DFT results

AlB2-type ZrB₂ by r2SCAN meta-GGA -> formation enthalpy -1.1 eV atom⁻¹; vs measured: formation enthalpy -308.78 kJ/mol
rock-salt ThC (Fm-3m) by RPBE -> formation enthalpy -0.3 eV atom⁻¹; vs measured: formation enthalpy -125.5 kJ/mol (cubic, 298 K)
CaGeO3 perovskite (Pnma) by HSE06+D3 -> a 5.239 Å, b-axis lattice constant 7.383 Å, unit cell dimension c 5.214 Å; vs measured: a = 5.269, b = 7.445, c = 5.261 Å (diffraction, on the paper's own axes)
Re₂P (Pnma) by r2SCAN+rVV10 -> K_0 324 GPa; vs measured: bulk modulus 304 GPa (powder)
AlN by r2SCANh -> computed E_gap 5.7 eV; vs measured: band gap 6.2 eV (wurtzite, 300 K, direct)
B2 ScAg by revPBE+D3 -> formation enthalpy -0.3 eV atom⁻¹; vs measured: formation enthalpy -52.5 kJ/mol
BaV₆O₁₁ (P6₃/mmc) by LAK -> volume 11 Å3/atom
uvarovite garnet Ca₃Cr₂Si₃O₁₂ by BEEF-vdW -> volume 11 Å3/atom; vs measured: volume 10.79 Å³/atom (diffraction)